Calculated properties

Crystal & Space group & Case & Method & Remark & Computed band gap [eV] & expt. \\
\hline
ordered In$_{0.25}$Ga$_{0.5}$Al$_{0.25}$P & Pmm2, No. 25 & - & DD-RSH-CAM & - & 2.30 & - \\
Pb$_3$Ta$_2$O$_8$ & R$\bar{3}$m, No. 166 & - & DFT-HSE06 & - & 4.15 & - \\
Ti$_5$Ru & Cmmm, No. 65 & +3% uniaxial strain along [100] & rev-vdW-DF2 & - & 0.00 & - \\
Cd2ZnSe3 & Imm2 & - & vdW-DF-C09 & - & 0.75 & Cd2ZnSe3 (alloy, P63mc): band gap = 1.99 eV (295 K, photoluminescence) \\
TlAsSe2 & R3m & - & DFT-HSE06 & - & 0.96 & - \\
RbGeAs & P3m1, No. 156 & on the lattice of KGeAs & sX-LDA & - & 0.38 & - \\
SrSnSe$_2$ & Cm, No. 8 & - & mBJ & - & 0.81 & - \\
Hf$_3$MoSi$_2$ & P2/m, No. 10 & - & optB88-vdW & - & 0.00 & - \\
ordered In$_{0.25}$Al$_{0.75}$P$_{0.75}$As$_{0.25}$ & Amm2, No. 38 & at 2 GPa & DFT-HSE06 & - & 1.52 & - \\
defect chalcopyrite ZnGa2S4 & I-4 & - & DFT-HSE06 & - & 3.59 & - \\
Y$_2$PdPtAu$_2$Ag$_2$ & C222, No. 21 & - & PBEsol+DMFT & - & 0.00 & - \\
Ti$_5$Pd & P4/mmm, No. 123 & - & WC & - & 0.00 & - \\
Ba$_3$Ti$_2$S$_6$ & I4/mmm, No. 139 & - & rev-vdW-DF2 & - & 0.00 & - \\
Rb$_2$RuClBr$_5$ & I4mm, No. 107 & - & PBEsol+SOC & - & 0.00 & - \\
Sc2Si4O11 & P-1 & - & GW (G0W0 from r2SCAN) & - & 7.41 & - \\
RuB & Immm, No. 71 & - & HISS & - & 0.00 & - \\
GaSb6P2As5 & R3m & - & LAK & - & 0.00 & - \\
Nb$_2$CSb & P6$_3$/mmc, No. 194 & on the lattice of Hf2CSb & HISS & - & 0.00 & - \\
CsZnAs & C2/m, No. 12 & - & DFT-HSE06 & - & 1.70 & - \\
MgLaAgSiGe & C222$_1$, No. 20 & - & HISS+SOC & - & 0.00 & - \\
BaAl$_2$AgSi & I4mm, No. 107 & - & DFT-HSE06 & - & 0.00 & - \\
rhombohedral LaAlO$_3$ & - & +1.6% uniaxial strain along [0001] & DFT-HSE06 & - & 5.27 & unstrained LaAlO3 (R-3c): band gap = 5.6 eV (single crystal, optical measurement) \\
Cs$_2$P$_2$SO$_5$ & Imm2, No. 44 & - & HISS & - & 6.30 & - \\
Ba3Lu4O9 & R3 & - & r2SCAN+D3(BJ)-ATM & - & 3.95 & band gap = 5.64 eV (powder, diffuse reflectance) \\
Sb$_2$S$_2$Te & C2/m, No. 12 & - & HSE06+D3(BJ) & - & 1.28 & - \\
RbNaPdC$_2$ & P3m1, No. 156 & - & DFT-PBEsol & - & 1.13 & - \\
NbCr$_2$C$_2$ & R$\bar{3}$m, No. 166 & -0.75% uniaxial strain along [1-100] & HISS & - & 0.00 & - \\
SO3 & P21/c & +2.25% biaxial strain in the (001) plane & HSE06+D3(BJ) & - & 7.68 & - \\
InMnVH$_6$ & P312, No. 149 & - & DFT-HSE06 & doubtful & 0.91 & - \\
SnHf$_2$S$_2$Se$_4$ & C2, No. 5 & - & BEEF-vdW & - & 0.36 & - \\
GeSiO4 & P2221 & on the lattice of SnSiO4 & DFT-r2SCAN & - & 4.48 & - \\
Mg$_2$LuAg & F$\bar{4}$3m, No. 216 & - & DFT-HSE06 & - & 0.00 & - \\